| crystal | space group | system | method | volume [Å3/atom] | observed |
|---|---|---|---|---|---|
| Mg2TeSe | P4/mmm | 1 + 1 superlattice | PBE+D2 | 23 | - |
| Zn4Ni2PtPd | Pmmm | 1 + 1 superlattice | r2SCAN | 13 | - |
| Fe2NiPtB4 | Pm | 1 + 1 superlattice | PBEsol | 8 | - |
| Cd2SeSO8 | C2/m | 2 + 2 superlattice | MACE-MPA-0 (machine-learned potential) | 15 | - |
| rutile SnO2 | - | - | PBEsol | 12 | volume = 11.91 Å³/atom (diffraction) |
| Ir4Pd3Au3 | Pmmm | 1 + 1 superlattice | PBEsol | 15 | - |
| anatase-type ZrO2 | I41/amd | - | PET-OMat-S (machine-learned potential) | 15 | ZrO2 (P21/c): volume = 11.88 Å³/atom (diffraction) |
| CuZnMg2O4 | P-6m2 | 1 + 1 superlattice | PBEsol | 11 | - |